{"formula": "cubic perovskite CsCaBr3", "sg": "Pm-3m", "xc": "PBEsol", "remark": "without LO-TO splitting", "top zone-centre optical mode [cm-1]": 207}
{"formula": "GaCsOS", "sg": "Pmm2", "xc": "MACE-MPA-0 (machine-learned potential)", "remark": "without LO-TO splitting", "top zone-centre optical mode [cm-1]": 398}
{"formula": "Ru₂Pt", "sg": "I4/mmm", "xc": "PBE", "remark": "without LO-TO splitting", "top zone-centre optical mode [cm-1]": 258}
{"formula": "Zn₃As₂", "sg": "P4₂/nmc", "case": "in the Zn₃P₂ lattice", "xc": "PET-OMat-S (machine-learned potential)", "remark": "without LO-TO splitting", "top zone-centre optical mode [cm-1]": 262, "experimental value": "Zn3As2 (P42/nmc): highest zone-centre phonon = 254.5 cm⁻¹ (nanostructure, film, 12 K, micro-Raman)"}